First-principles data

formula & symmetry & case & expt. & theory & remark & result \\
\hline
Rb$_4$Si$_2$GeCS$_2$ & Cm & +0.8% uniaxial strain along [100] & - & PBEsol+D3(BJ) & - & electron effective mass 0.61 m_e \\
Nb3NiSi4 & Pm & - & - & PBEsol & - & density of states within about 0.2 eV of the Fermi level 0.495 states/eV per atom \\
AuIrRb$_4$C$_4$ & P-3m1 & - & - & MACE-MPA-0 (machine-learned potential) & - & bulk modulus 36 GPa \\
L10 PdFe & P4/mmm & no spin & - & PBEsol & - & density of states within about 0.4 eV of the Fermi level 2.185 states/eV per atom; energy relative to the ferromagnetic start 718.1 meV per Fe atom \\
NbYO$_4$ & P2/c & +2% biaxial strain in the (010) plane & - & SevenNet-l3i5 (machine-learned potential) & - & energy relative to the unstrained cell 8.649 meV/atom; mean in-plane stress, positive in tension 5.276 GPa \\
CdSnO2 & P4mm & at 1 GPa & - & CHGNet 0.3.0+D3(BJ) (machine-learned potential) & doubtful: it relaxed to a cell whose proportions differ from the given one's by over 8% & lowest optical phonon at the zone centre (negative if imaginary) 103.9 cm⁻¹ \\
YAlO$_3$ & P3m1 & - & - & PBE & - & hole mass (harmonic mean over directions) 1.296 m_e; shear modulus (Hill average) 43.12 GPa; Young's modulus (Hill average) 109.7 GPa; elastic constant C11 254.7 GPa; elastic constant C12 99.84 GPa \\
Bi$_2$O$_2$Se & I4/mmm & +1.5% uniaxial strain along [001] & unstrained Bi2O2Se (I4/mmm): volume = 18.49 Å³/atom (diffraction) & PBE & - & volume 19.3 Å³/atom \\
Al$_2$GaInSb$_4$ & Cm & +1% uniaxial strain along [001] & - & RPBE & - & computed smallest direct gap 0.500 eV \\
GaInAsP & Pmm2 & - & - & LDA & - & volume 23.5 Å³/atom \\
Cu$_3$Al & Pmm2 & on the lattice of NiCu3 & - & rSCAN & doubtful & mean Fermi velocity 8.433 10⁵ m/s \\
Nb$_2$ScNaO$_6$ & P4/mmm & - & - & MACE-MPA-0 (machine-learned potential) & - & volume 12.8 Å³/atom \\
SbNbO$_4$ & Cmmm & at 8 GPa & SbNbO4 (Pna21) at ambient pressure: band gap = 3.1 eV (powder) & PBEsol & doubtful: the gap is so narrow that the bands may be crossed or inverted & computed band gap 0.06 eV \\
Zn$_2$CdMgO$_4$ & Pm & -0.8% biaxial strain in the (001) plane & - & HSE06@PBE & - & computed band gap 2.26 eV \\
Sc$_5$InN$_6$ & P-3m1 & - & - & LDA & - & volume 11.1 Å³/atom \\
Ag$_2$BaS$_2$ & P-3m1 & - & - & HSE06@PBE & - & computed smallest direct gap 1.980 eV \\
Ti$_2$WHfO$_8$ & Imm2 & -2.4% uniaxial strain along [010] & - & r2SCAN & - & volume 11.1 Å³/atom \\
brownmillerite In$_2$Sr$_2$O$_5$ & - & - & volume = 15.46 Å³/atom (diffraction) & PBE+D3 & - & volume 16.2 Å³/atom \\
VSe$_2$ & - & 2D sheet & - & PBEsol & - & largest spin moment on one atom 0.854 μB \\
WMo3Te8 & Imm2 & -1.5% biaxial strain in the (010) plane & - & LDA & - & hole mass (harmonic mean over directions) 0.684 m_e \\
wurtzite CdS & P63mc & -0.75% biaxial strain in the (0001) plane & unstrained CdS (hexagonal, P63mc): band gap = 2.42 eV & HSE06 & - & computed band gap 2.14 eV \\
RbCuTe & P4/nmm & +1% biaxial strain in the (001) plane, other dimensions held & - & PBE & - & lowest optical phonon at the zone centre (negative if imaginary) -28.74 cm⁻¹ \\
face-centered cubic Zr & - & - & Zr (hcp, P63/mmc): density = 6.57 g/cm³ (293 K) & PBEsol & - & density 6.837 g/cm³; mean distance to the nearest neighbour 3.153 Å; lattice constant a 4.459 Å; shortest distance from Zr to another atom 3.153 Å \\
ScLiF$_4$ & R-3m & - & - & PBE & - & bulk modulus 64 GPa \\